Calculated properties

crystal & symmetry & case & theory & remark & result & experiment \\
\hline
MnS & R-3m & -2.4% biaxial strain in the (0001) plane & PBE+U & - & maximum local spin moment 4.471 μB & unstrained MnS (Fm-3m): ordered moment 4.54 μB (for Mn, at 4.2 K, by neutron diffraction) \\
KFeHf$_{2}$O$_{6}$ & Amm2 & - & mBJ & - & maximum local spin moment 4.042 μB & - \\
Ba$_{3}$V$_{3}$C$_{2}$O$_{12}$ & P-62m & - & PBE+U & - & maximum local spin moment 1.680 μB & - \\
Mn$_{2}$CoO$_{3}$ & P-3m1 & - & HSE06 hybrid DFT & - & maximum local spin moment 4.226 μB & - \\
SrCeNiO$_{4}$ & I4mm & - & revTPSS & - & maximum local spin moment 1.198 μB & - \\
ScBiFe$_{2}$O$_{6}$ & R3 & - & DFT (PBE) & not the ground state & maximum local spin moment 3.965 μB & - \\
RuLaSr$_2$O$_6$ & R$\bar{3}$ & - & HSE06@PBE & - & maximum local spin moment 2.015 μB & - \\
NiZrO$_{3}$ & R3c & - & r2SCAN meta-GGA & - & maximum local spin moment 1.608 μB & - \\
cupric ferrite & Fd-3m & - & DFT (PBEsol) & doubtful & maximum local spin moment 1.326 μB & - \\
LiMn2HgF7 & Imma & - & PBE+U & - & maximum local spin moment 4.660 μB & - \\
CrOCl & - & sheet, +0.8% biaxial strain in its plane & DFT (PBEsol) & - & maximum local spin moment 2.407 μB; energy relative to the unstrained structure 1.442 meV per atom; average in-plane stress σ$_{2D}$ (+ tensile, − compressive) 1.442 N/m & - \\
Fe$_2$BiTiO$_6$ & R3 & - & HSE06 hybrid DFT & not the ground state & maximum local spin moment 3.966 μB & - \\
Ba$_{2}$SrV$_{2}$O$_{8}$ & R3m & - & PBE+U & - & maximum local spin moment 0.000 μB & - \\
SRO327 & I4/mmm & - & HSE06 hybrid DFT & - & maximum local spin moment 1.433 μB & - \\
Ag$_{5}$CrSi$_{2}$O$_{8}$ & C2 & - & PBE+U & - & maximum local spin moment 2.970 μB & - \\
CoMnV$_{2}$O$_{7}$ & C2 & ε_[010] = -1.5%, uniaxial & DFT (PBEsol) & - & maximum local spin moment 3.558 μB; energy relative to the unstrained structure 0.609 meV per atom; stress along the uniaxial loading direction (positive for tension) -1.020 GPa & - \\
Sr2ScMnO5F & Pmmm & on the lattice of Sr2GaMnO5F & HSEsol & - & maximum local spin moment 2.446 μB & - \\
MnCoF$_{4}$ & P-4m2 & - & r2SCAN meta-GGA & - & maximum local spin moment 4.630 μB & - \\
Mn2Cr2Ta2O9 & C2/c & - & r2SCAN meta-GGA & - & maximum local spin moment 4.540 μB & - \\
rhombohedral lanthanum orthochromite & - & ε_[0001] = +1.5%, uniaxial & DFT (PBE) & - & maximum local spin moment 2.759 μB & unstrained LaCrO3 (Pnma): ordered moment 2.8 μB (powder, for Cr, neutron diffraction) \\
InFeO2 & Fddd & - & r2SCAN meta-GGA & - & maximum local spin moment 3.520 μB & - \\
TaVO4 & P-421m & spins alternating (100) planes & DFT (PBEsol) & - & maximum local spin moment 1.509 μB; ΔE with respect to the FM-initialized state 171.3 meV per V atom & - \\
YCuMn$_{3}$O$_{8}$ & P3m1 & - & PBE+U & - & maximum local spin moment 3.280 μB & - \\
vanadium(II) oxide & R-3m & ε_[0001] = -0.5%, uniaxial & mBJ & - & maximum local spin moment 2.446 μB & - \\